DFT results

vdW-DF3-opt2 run on cubic GeTe (Fm-3m) finished: mean atomic volume = 27 Å^3/atom [experimental value: volume 26.81 Å³/atom (diffraction)]
r2SCAN run on Zn15OsO16 (P1) finished: modulus of elasticity in shear = 40 GPa, elastic modulus (E) = 109 GPa